Simulation summary

With DFT-PBEsol, we obtain for AlV2C MAX phase (under uniaxial strain of +1% in the [0001] direction) a volume of 12 Å³ per atom.
With PBE0, we obtain for trigonal GaIn3Te4 (P3m1, trigonal) a calculated band gap of 1.4 eV.
With DFT-PBE, we obtain for tetragonal Sn2SrPbO6 (P4/mmm, tetragonal) (remark: doubtful) a hole mass (harmonic mean over directions) of 1.277 m_e.
Calculations on rhombohedral TiHfCs4Cl12 (R-3m, rhombohedral) with DFT-PBEsol yield a lowest optical phonon at the zone centre (negative if imaginary) of 32.14 cm⁻¹.
With PET-OMat-S (machine-learned potential), we obtain for monoclinic TiZrHf2O8 (Cm, monoclinic) a volume of 14 Å³ per atom.
With DFT-PBEsol, we obtain for CsH2PO4 (P21) a lattice constant a of 4.874 Å, a lattice constant b of 6.265 Å, a lattice constant c of 7.824 Å, a density of 3.307 g/cm³, a mean distance to the nearest neighbour of 1.460 Å and a β of the conventional cell of 104.9 °. Measurements on CsH2PO4 (P21) find a = 7.899, b = 6.294, c = 4.898 Å (100 K, on the paper's own axes). Measurements on CsH2PO4 (P21/m) find a density of 3.304 g/cm³ (298 K).
Calculations on a sheet of GaIn3Se3S (-1.2% in-plane biaxial strain) with DFT (LDA) (remark: doubtful) yield an electron affinity of 4.3 eV.
Calculations on tetragonal Co8Mo3Ti (P-4m2, tetragonal) (+1% (001) biaxial strain) with PET-OMat-S (machine-learned potential) yield a volume of 12 Å³ per atom.